{"formula": "Zn2Li2RbCsO4", "sg": "C222", "case": "+2% axial strain in the [001] direction", "xc": "TASK", "calculated VBM–CBM gap [eV]": 4.1}
{"formula": "LaPt4Al3", "sg": "R-3m", "xc": "HSE", "calculated VBM–CBM gap [eV]": 0.0}
{"formula": "ScLi2O6I", "sg": "R-3", "case": "under 8 GPa pressure", "xc": "HSE", "calculated VBM–CBM gap [eV]": 4.8}
{"formula": "NaRhSe2 (sodium rhodium selenide)", "sg": "R-3m", "case": "cell parameters taken from NaRhS2", "xc": "HISS", "calculated VBM–CBM gap [eV]": 1.9}
{"formula": "NbLi3Se2Te2", "sg": "Cmm2", "xc": "GGA-PBEsol", "calculated VBM–CBM gap [eV]": 1.7}
{"formula": "NbO2 (niobium oxide)", "sg": "R3m", "xc": "optPBE-vdW", "calculated VBM–CBM gap [eV]": 0.0, "expt.": "NbO2 (I41/a): band gap = 0.88 eV"}
{"formula": "wurtzite ZnO", "xc": "r²SCAN+D4", "calculated VBM–CBM gap [eV]": 1.2, "expt.": "band gap = 3.2 eV (wurtzite)"}
{"formula": "Lu4O (lutetium oxide)", "sg": "Pm-3m", "xc": "DFT-LDA", "calculated VBM–CBM gap [eV]": 0.0}
{"formula": "intermetallic Cu5In", "sg": "C2/m", "case": "(001) biaxial strain, ε = +3%", "xc": "r²SCAN+SOC", "calculated VBM–CBM gap [eV]": 0.0}
{"formula": "Mg2Ge2PBi3", "sg": "C2", "case": "[001], [010] shear strain component = +2.25%", "xc": "AM05", "calculated VBM–CBM gap [eV]": 0.0}
{"formula": "fergusonite NbLaO4", "case": "(010) biaxial strain, ε = -1%", "xc": "r²SCANh", "calculated VBM–CBM gap [eV]": 5.1, "expt.": "unstrained NbLaO4 (monoclinic fergusonite, C2/c): band gap = 4.35 eV (powder, UV-vis diffuse reflectance)"}
{"formula": "Au2BeSiSe4", "sg": "I-42m", "xc": "r²SCAN", "calculated VBM–CBM gap [eV]": 0.3}
{"formula": "Gd2Si2O7", "sg": "C2/m", "case": "+1.5% biaxial strain in the (100) plane", "xc": "r²SCAN", "calculated VBM–CBM gap [eV]": 4.8}
{"formula": "CsAg2TlCl4", "sg": "P2/m", "xc": "B3PW91", "calculated VBM–CBM gap [eV]": 3.5}
{"formula": "intermetallic LaPdAg2", "sg": "R3m", "case": "cell parameters taken from LaPdCu2", "xc": "HSE", "calculated VBM–CBM gap [eV]": 0.0}
{"formula": "CaWS4 (calcium tungsten sulfide)", "sg": "I4_1/a", "xc": "HSE", "calculated VBM–CBM gap [eV]": 1.7}